At the HSE06@PBE level, wurtzite ZnSe (space group P63mc) (+1.2% biaxial strain in the (10-10) plane) shows a calculated minimum direct band gap of 2.006 eV. Experiment gives unstrained ZnSe (wurtzite, P63mc) a band gap of 2.8 eV (300 K, direct).

At the GGA-PBEsol level, δ-gallia shows a volume of 10.0 Å^3/atom. In the lab, Ga2O3 (C2/m) shows a volume of 10.44 Å³/atom (273 K, diffraction).

At the GGA-PBE level, Ca2MgCo9 (space group R3m) shows a lattice parameter along the a axis of 4.985 Å and a unit-cell edge length c of 23.74 Å.

At the GGA-PBE level, Sc₃Al₂N₅ (space group C2/m) (remark: without LO-TO splitting) shows a highest phonon wavenumber at q = 0 (without LO–TO splitting) of 629 1/cm.

At the GGA-PBE level, L12 Pd₃Pt shows a bulk modulus B of 190 GPa.

According to MACE-MPA-0 (machine-learned potential), SrPbHf₂O₆ (space group Pmm2) (remark: without LO-TO splitting) has a highest phonon wavenumber at q = 0 (without LO–TO splitting) of 752 1/cm.

According to DFT-LDA, GaAlNP (space group P3m1) (-1.2% uniaxial strain along [11-20]) has a lowest q = 0 optical phonon frequency ν_opt (minus sign if imaginary) of 111.8 1/cm.

At the PET-OMAD-S (machine-learned potential) level, Cu5Hg (space group P3m1) shows a volume of 13.2 Å^3/atom.

At the r²SCAN level, TaMnB₂ (space group Amm2) shows a calculated E_gap of 0.00 eV.

At the GGA-PBE level, AgNiCu₂ (space group R3̄m) (constrained to the CoNiCu₂ lattice) shows an electronic density of states near the Fermi level (within about 0.2 eV) of 0.461 states/eV per atom and an avg. Fermi velocity vF of 5.999 10⁵ m/s.

According to rev-vdW-DF2, YGe₂SbTe₅ (space group P3m1) ((0001) in-plane biaxial strain of +1.5%) has a calculated minimum direct band gap of 0.504 eV.

At the r²SCAN level, body-centered cubic nickel shows an electronic density of states near the Fermi level (within about 0.2 eV) of 1.098 states/eV per atom, an avg. Fermi velocity vF of 3.879 10⁵ m/s, a degree of spin polarisation around EF of -71.80 % and a largest atomic spin magnetic moment of 0.622 Bohr magnetons. When Ni (Fm-3m) is measured, the ordered moment is 0.6 μB (for Ni, reduced to saturation at 0 K).

At the PET-MAD-S 1.6 (machine-learned potential) level, WMoO₆ (space group P4/mmm) shows a bulk modulus B of 219 GPa.

According to GLLB-SC, GaAl₂N₃ (space group Cm) (-1.2% strain applied along the [100] axis) has a harmonic average of the effective mass of holes over crystal directions of 0.676 mₑ.

According to PW91, Cs₅SeCl₃ (space group P6̄2m) (remark: doubtful) has a harmonic average of the effective mass of holes over crystal directions of 3.680 mₑ.

According to r2SCAN+D3(BJ), alpha-BeCl2 (space group Ibam) (+4.5% uniaxial strain along [001]) has a harmonic average of the effective mass of holes over crystal directions of 2.555 mₑ, a ΔE vs. the undeformed cell of 9.506 meV per atom and a uniaxial tensile stress (negative in compression) of 3.361 GPa.

According to GGA-PBEsol, Zn₂SeTe (space group P3m1) has a lowest q = 0 optical phonon frequency ν_opt (minus sign if imaginary) of 41.26 1/cm.

According to GGA-PBE, Ag2In (space group P63/mmc) has a ΔEf of -0.01 eV per atom.

According to GGA-PBE, AgAu₂N (space group P4/mmm) ((001) biaxial strain, ε∥ = +1%, ε⊥ = 0) has a lowest q = 0 optical phonon frequency ν_opt (minus sign if imaginary) of -27.61 1/cm.

At the GGA-PBE level, InVC₂ (space group P3m1) (+1% strain applied along the [0001] axis) shows a lattice parameter along the a axis of 3.499 Å, a unit-cell edge length c of 10.65 Å, a mass per unit volume of 5.584 g/cm^3, a mean nearest-neighbor separation of 1.999 Å, a d_min(C–first shell) of 1.830 Å and a longest center-to-vertex distance in the C coordination polyhedron of 2.224 Å.

According to PET-OMat-S (machine-learned potential), MgFePd (space group Imma) has a volume of 15.9 Å^3/atom.

According to DFT-LDA, IrCo₃ (space group P6̄m2) ((0001) in-plane biaxial strain of +2%) has an electronic density of states near the Fermi level (within about 0.2 eV) of 1.396 states/eV per atom, an avg. Fermi velocity vF of 2.503 10⁵ m/s, a degree of spin polarisation around EF of 7.01 % and a largest atomic spin magnetic moment of 1.617 Bohr magnetons.

At the r2SCAN+D3(BJ)+SOC level, YSn3 (space group Fm-3m) (at 1 GPa) shows an electronic density of states near the Fermi level (within about 0.2 eV) of 0.661 states/eV per atom and an avg. Fermi velocity vF of 6.212 10⁵ m/s.

According to GGA-PBE, L12 Ni₃Ga has a bulk modulus B of 179 GPa.